Calculated properties

Formula & Space group & System & Theory & Remark & Result & experiment \\
\hline
intermetallic Ta$_5$Pt & C2/m, #12 & - & AM05 & - & D(E) averaged from about 0.2 eV below to about 0.2 eV above E$_F$ 0.665 states/eV per atom & - \\
ordered Mg$_{0.75}$Zn$_{0.25}$O & Pm$\bar{3}$m, #221 & - & r²SCANh & - & calculated minimum direct band gap 5.196 eV & - \\
BaMgAu$_2$Si$_2$ (barium magnesium gold silicide) & P$\bar{3}$m1, #164 & - & PBEsol & without LO-TO splitting & maximum zone-center phonon frequency (no LO-TO splitting) 276 cm-1 & - \\
Cu2HgZrSe2Te2 & Fmm2 & - & PET-OMat-S (machine-learned potential) & - & cell volume per atom 28 Å³/atom & - \\
BaCaSb & P4/nmm & - & PBEsol & without LO-TO splitting & maximum zone-center phonon frequency (no LO-TO splitting) 204 cm-1 & - \\
CsZn2BO3Cl2 & R32, No. 155 & -0.5% equibiaxial strain in (0001) & rSCAN & - & calculated minimum direct band gap 4.746 eV & - \\
Co$_3$InN (cobalt indium nitride) & Pm$\bar{3}$m, #221 & - & HSE06 & - & D(E) averaged from about 0.2 eV below to about 0.2 eV above E$_F$ 0.128 states/eV per atom; spin polarization ratio near the Fermi energy -28.38 %; maximum site-projected spin moment 1.141 Bohr magnetons & - \\
Li$_2$In$_2$STe$_3$ & C2, #5 & - & HSE06 & - & electron effective mass 0.24 m₀ & - \\
Sc$_6$As$_2$PSe$_3$ & C2/m, #12 & +2.4% uniaxial strain along [100] & HSE03 & - & cell volume per atom 20 Å³/atom & - \\
intermetallic Hf$_5$Pt$_3$ & P$\bar{4}$m2, #115 & on the lattice of Ti5Pt3 & LAK & doubtful & D(E) averaged from about 0.2 eV below to about 0.2 eV above E$_F$ 0.488 states/eV per atom & - \\
Sn4PbSe5 & I4/m & at 2 GPa & r²SCAN & without LO-TO splitting & maximum zone-center phonon frequency (no LO-TO splitting) 136 cm-1 & - \\
intermetallic Pt$_2$PdAl & Fmmm, #69 & - & r²SCAN & - & cell volume per atom 15 Å³/atom & - \\
Cd$_2$SnSiAs$_4$ & I$\bar{4}$2m, #121 & +1.2% uniaxial strain along [100] & vdW-DF-cx & - & D(E) averaged from about 0.2 eV below to about 0.2 eV above E$_F$ 0.118 states/eV per atom & - \\
Al$_4$PAs$_2$Sb & R3m, #160 & at 6 GPa & GFN1-xTB (tight binding) & - & cell volume per atom 21 Å³/atom & - \\
LaAgGaIn & F-43m & - & PBEsol+D3(BJ) & doubtful: it includes the strain energy of another functional's geometry & ΔH$_f$ -0.4 eV/atom & - \\
intermetallic HfTi$_2$ & P6/mmm, #191 & on the lattice of HfZr2 & PBEsol & - & electrical resistivity at 300 K 93 μΩ cm & - \\
Sn$_3$Si$_2$C$_3$ & Fmm2, #42 & - & PBEsol & doubtful: it relaxed to a cell whose proportions differ from the given one's by over 8% & ΔH$_f$ 0.6 eV/atom & - \\
Ba$_2$SrSb$_2$AsP$_3$ & Cm, #8 & - & HSE06 & - & D(E) averaged from about 0.2 eV below to about 0.2 eV above E$_F$ 0.096 states/eV per atom & - \\
GeSb$_2$S$_2$Te$_2$ & R3m, #160 & +1.2% shear strain between [11-20] and [0001] & r²SCAN+rVV10 & without LO-TO splitting & maximum zone-center phonon frequency (no LO-TO splitting) 249 cm-1 & - \\
InS (indium sulfide) & Pnnm, #58 & -0.8% biaxial strain in the (001) plane & PBEsol & doubtful: it relaxed to a cell whose proportions differ from the given one's by over 8% & cell volume per atom 23 Å³/atom & unstrained InS (Pnnm): volume 23.29 Å³/atom (diffraction) \\
KGaTe$_2$ (potassium gallium telluride) & I4/mcm, #140 & - & r²SCAN & - & cell volume per atom 33 Å³/atom & - \\
intermetallic Pd$_3$Sn$_4$ & C2/m, #12 & - & r²SCAN & - & a-axis lattice constant 12.72 Å; lattice parameter b 4.231 Å; unit-cell parameter c 5.524 Å; mass density 9.148 g/cm^3; average nearest-neighbour interatomic distance 2.711 Å; interaxial angle β in the conventional cell 104.2 degrees & - \\
ordered Sn$_{0.5}$Ge$_{0.25}$Si$_{0.25}$ & C2/m, #12 & - & HISS & - & cell volume per atom 27 Å³/atom & - \\
AlGa$_2$NAs$_2$ & Imm2, #44 & +0.75% uniaxial strain along [100] & GAM & - & ΔE vs. the undeformed cell 0.444 meV/atom; uniaxial stress (tension positive) 1.057 GPa & - \\
La3CuGa2 & P4/mmm & - & SOGGA & - & calculated band gap E$_g$ 0.0 eV & - \\
intermetallic Sr$_2$SnBi$_2$ & Cmc2$_1$, #36 & - & rev-vdW-DF2 & - & calculated band gap E$_g$ 0.0 eV & - \\
Au$_2$SnSb (gold tin antimonide) & R$\bar{3}$m, #166 & -0.75% biaxial strain in the (11-20) plane & HSE12s & - & calculated band gap E$_g$ 0.0 eV & - \\
In$_3$Al$_3$P$_5$Bi & P3m1, #156 & - & r²SCAN+rVV10 & - & D(E) averaged from about 0.4 eV below to about 0.4 eV above E$_F$ 0.130 states/eV per atom & - \\
intermetallic Ti$_3$Au & P4/mmm, #123 & +1% biaxial strain in the (001) plane & BEEF-vdW & - & lowest zone-center optical phonon frequency (negative if imaginary) 99.31 cm-1 & - \\
In$_4$O$_4$I$_3$Br & Cm, #8 & - & rVV10 & - & ΔH$_f$ -1.3 eV/atom & - \\
Cu2ZnSnS4 & P-42c & - & r²SCAN+SOC & - & cell volume per atom 20 Å³/atom & Cu2ZnSnS4 (I-4): volume 20.02 Å³/atom (293 K, diffraction) \\
BaPt2BAs & I4mm & - & r²SCAN & - & mass density 10.07 g/cm^3; average nearest-neighbour interatomic distance 2.462 Å; a-axis lattice constant 4.067 Å; unit-cell parameter c 12.22 Å; Pt-site bond length averaged over the 2 nearest neighbours 2.140 Å & - \\